Calculated properties

Q: What does LDA give for La2LuAlO6 [C2/m] (-0.8% [001] uniaxial strain)?
A: The hole mass (harmonic mean over directions) is 1.355 m_e, the energy relative to the unstrained cell is 0.709 meV/atom and the uniaxial stress, positive in tension is -2.166 GPa.

Q: What does GGA-PBE give for HfV3Si3Ge [Pm]?
A: The density of states within about 0.2 eV of the Fermi level is 0.848 states/eV per atom, the spin polarisation near the Fermi level is 14.97 % and the largest spin moment on one atom is 0.582 μB.

Q: What does revTPSS give for fluorite calcium difluoride?
A: The volume is 13.7 Å³ per atom.
Measurements on it find a volume of 13.59 Å³/atom (298 K, diffraction).

Q: What does PBE+U give for KMo2Mn2O10 [C2/m]?
A: The magnetic moment is 0.47 μB per atom.

Task: estimate the PET-OMAD-S+D3(BJ) (machine-learned potential) result for In2Al2S5O [C2] (+2% [100] uniaxial strain).
Answer: volume 17.4 Å³ per atom

Q: What does HSE06@PBE give for SnHfSiO6 [P2] (same cell size and shape as SnGeSiO6)?
A: The calculated smallest direct gap is 5.085 eV.

Q: What does GGA-PBE give for Fe8Ni8Ga6Si7 [Fm-3m]?
A: The volume is 12.2 Å³ per atom.

Q: What does rigid-ion Morse (force field) give for MgZn2O3 [Cm] (-1% biaxial strain in the (001) plane)?
A: The energy relative to the unstrained cell is 1.275 meV/atom and the mean in-plane stress, positive in tension is -1.776 GPa.

Q: What does SevenNet-0 (machine-learned potential) give for TaNbO5 [Pmc21] (-1.5% (010) biaxial strain)?
A: The energy relative to the unstrained cell is 1.419 meV/atom and the mean in-plane stress, positive in tension is -0.842 GPa.

Q: What does rigid-ion Morse (force field) give for ordered Zr0.5Ti0.5O2 [I-4m2] (-0.5% [110] uniaxial strain)?
A: The lowest optical phonon at the zone centre (negative if imaginary) is 209.6 cm⁻¹.

Task: estimate the GGA-PBE result for ordered In0.5Al0.5N [P3m1].
Answer: calculated band gap 0.52 eV
In experiments on In0.5Al0.5N (alloy, wurtzite, P63mc), the optical gap is 2.56 eV (film, sputtered on sapphire, degenerate n-type 10^20-10^21 cm-3, Burstein-Moss shifted).

Q: What does PET-OMat-S (machine-learned potential) give for NiFe2S4 [Fd-3m]?
A: The volume is 14.9 Å³ per atom.

Q: What does GGA-PBE give for hexagonal lanthanum sesquioxide (-1% (0001) biaxial strain)?
A: The mean electronic relative permittivity is 4.781.
Experiment gives unstrained La2O3 (P-3m1) an electronic permittivity of 4 (refractive index squared).

Q: What does GGA-PBEsol give for GaAl3N4 [P3m1] (+0.8% uniaxial strain along [0001])?
A: The energy relative to the unstrained cell is 0.688 meV/atom and the uniaxial stress, positive in tension is 2.672 GPa.

Task: estimate the GGA-PBE result for YAl3InN5 [Imm2].
Answer: formation energy -0.86 eV per atom

Task: estimate the GGA-PBEsol result for Hf4AgCu [C2/m] (-3% strain along [001], no Poisson relaxation) (remark: doubtful).
Answer: energy relative to the unstrained cell 11.32 meV/atom

Q: What does HSE give for matlockite-type bismuth(III) oxychloride?
A: The calculated smallest direct gap is 4.107 eV.
Experimentally, it has a smallest direct gap of 3.5 eV (298 K, optical absorption).

Q: What does PET-OMAD-S (machine-learned potential) give for ZnTaSb2 [R3m]?
A: The elastic constant C44 is 0.90 GPa, the Poisson's ratio (Hill average) is 0.482, the longitudinal speed of sound in a polycrystal is 2.573 km/s, the transverse speed of sound in a polycrystal is 0.485 km/s and the elastic Debye temperature is 53.80 K.

Q: What does rev-vdW-DF2 give for GeSb2S4 [R3m] (-0.8% (0001) biaxial strain)?
A: The strain normal to the (0001) plane is 0.904 %.

Q: What does WC give for L11 PtCu (+1% [0001] uniaxial strain)?
A: The density of states within about 0.2 eV of the Fermi level is 0.437 states/eV per atom and the mean Fermi velocity is 7.288 10⁵ m/s.

Task: estimate the MS2 result for a two-dimensional structure of ordered Sn0.5Ge0.5Te (remark: doubtful: it includes the strain energy of another functional's geometry).
Answer: formation energy -0.07 eV per atom

Task: estimate the MACE-MPA-0 (machine-learned potential) result for sodium cobalt oxide [Pmmn] (remark: doubtful: it relaxed to a cell whose proportions differ from the given one's by over 8%).
Answer: energy relative to the R-3m structure 14.84 meV/atom

Task: estimate the LDA result for Mg2Zn5O7 [R3m] (external pressure of 12 GPa).
Answer: calculated band gap 1.08 eV

Task: estimate the r²SCAN result for MgZnF4 [Cmmm] (remark: doubtful: it includes the strain energy of another functional's geometry).
Answer: formation energy -3.19 eV per atom